DFT results

| crystal | space group | case | method | result | experimental value |
|---|---|---|---|---|---|
| Sr(BrO3)2·H2O | C2/c | electrons | HSE06 + SOC | Seebeck coefficient S at T = 600 K and doping concentration 1e+18 cm⁻³ -704 μV/K; Seebeck coefficient S at T = 600 K and doping concentration 1e+19 cm⁻³ -506 μV/K; Seebeck coefficient S at T = 600 K and doping concentration 1e+20 cm⁻³ -308 μV/K; Seebeck coefficient S at T = 600 K and doping concentration 1e+21 cm⁻³ -121 μV/K | - |
| ZnS | P3m1 | - | r²SCAN | clamped-ion dielectric permittivity ε(∞) 5.42; lattice contribution to the static dielectric constant 3.08; refraction index 2.33; double refraction 0.006; below-bandgap Fresnel reflectance 0.159; electronic contribution to the polarizability 5.57 Å³ per formula unit | ZnS (phase not stated): electronic permittivity = 5.2; ZnS (wurtzite, P63mc): size of the birefringence = 0.02; ZnS (zincblende, F-43m): refractive index = 2.25 (at 10600 nm) |
| Ca2Cu3O5 | Immm | - | r²SCAN | ΔHf -1.71 eV per atom | - |
| ordered chalcopyrite P2SnZn | - | - | HSE06 + SOC | intrinsic charge-carrier density (ni, 900 K) 1.2e+15 cm^-3 | - |
| TiW7 | Im-3m | W 4f core level, reference: tungsten, in space group 229 | r²SCAN | EB referred to the Fermi level 30.83 eV; core-level binding energy shift -0.57 eV; core-level shift excluding final-state screening -0.54 eV; final-state contribution to the core-level shift -0.03 eV | - |
| Al2Te6Zn3 | R3 | at 600 K | r²SCAN+rVV10 | 100 × F_cubic/F_harmonic at classical thermal displacements 28; percentage contribution of four-phonon processes to the scattering of heat-carrying phonons 16; coherence contribution to lattice thermal conductivity in percent 5 | - |
| F6HfLi2 | P-31m | - | r²SCAN | atomic volume 10.8 A^3/atom | volume = 11.06 Å³/atom (293 K, diffraction) |
| AgO2Y | P6_3/mmc | - | r²SCAN | upper limit of the phonon spectrum 650 cm-1; mean phonon frequency 279 cm-1; Debye characteristic temperature from the first moment of the phonon spectrum 534 K; widest phononic band gap 20 cm-1; zero-point energy (ZPE) 51.8 meV atom⁻¹; constant-volume specific heat capacity at 298 K 0.363 J/(g K) | - |
| AlGd3O | Pm-3m | - | r²SCAN | dν/dP of the highest-wavenumber mode 9.8 cm-1/GPa; γi of the highest-frequency mode 2.09; lowest mode Grüneisen constant from 50 cm-1 upwards 0.8; B 84 GPa | - |
| Al2CaSe4 | Cccm | - | r²SCAN+rVV10 | formation energy relative to the convex hull 6 meV atom⁻¹; cohesion energy 4.32 eV per atom; D_calc 3.90 g cm⁻³ | - |
| AlGa2InO6 | C2/c | - | r²SCAN | upper limit of the phonon spectrum 817 cm-1; highest zone-centre LO frequency 817 cm-1; mean phonon frequency 400 cm-1; Debye characteristic temperature from the first moment of the phonon spectrum 766 K; widest phononic band gap 18 cm-1; zero-point energy (ZPE) 74.3 meV atom⁻¹ | - |
| B2C2Mg | Cmce | - | HSE06 + SOC | undoped conductivity σ along lattice vector a divided by scattering time τ at 900 K 0.00028 ×10¹⁸ per Ω m s; σbb/τ at zero doping and T = 900 K 0.00027 ×10¹⁸ per Ω m s; undoped electrical conductivity over relaxation time along the c axis at 900 K 0.00012 ×10¹⁸ per Ω m s | - |